{"compound": "Be2ZnCd3Te6 (beryllium zinc cadmium telluride)", "space_group": "P1", "method": "HSE06@PBE", "calculated lowest direct bandgap [eV]": 2.229}
{"compound": "CsAsF6", "space_group": "R-3", "system": "on the lattice of CsSbF6", "method": "PBE0", "calculated lowest direct bandgap [eV]": 7.995}
{"compound": "ordered W0.5Mo0.5Se2", "system": "nanosheet, at the lattice parameters of WMoS4", "method": "HSE06@PBE", "calculated lowest direct bandgap [eV]": 1.904}
{"compound": "In6Ga2Se5S3", "space_group": "Pm", "system": "-2.4% biaxial strain in the (001) plane", "method": "PBE+D3(BJ)", "calculated lowest direct bandgap [eV]": 1.012}
{"compound": "rock-salt AgBr", "method": "hybrid DFT (HSE06)", "calculated lowest direct bandgap [eV]": 3.789, "expt.": "AgBr (phase not stated): smallest direct gap = 4.44 eV (4.2 K, exciton peak plus binding energy, optical absorption)"}
{"compound": "TlTaS3", "space_group": "Pnma", "system": "+2.25% uniaxial strain along [100], other dimensions held", "method": "PBE0@PBE", "calculated lowest direct bandgap [eV]": 2.070, "expt.": "unstrained TlTaS3 (chain structure of edge-sharing double octahedra, Pnma): band gap = 0.78 eV (powder, optical measurement)"}
{"compound": "O6 Si2 Sn1", "space_group": "C2", "method": "HSE06+D3(BJ)-ATM", "calculated lowest direct bandgap [eV]": 5.455}
{"compound": "C1 K1 O2", "space_group": "Pbam", "system": "shear strain of +3% between the [010] and [001] directions", "method": "DFT-PBEsol", "calculated lowest direct bandgap [eV]": 2.720}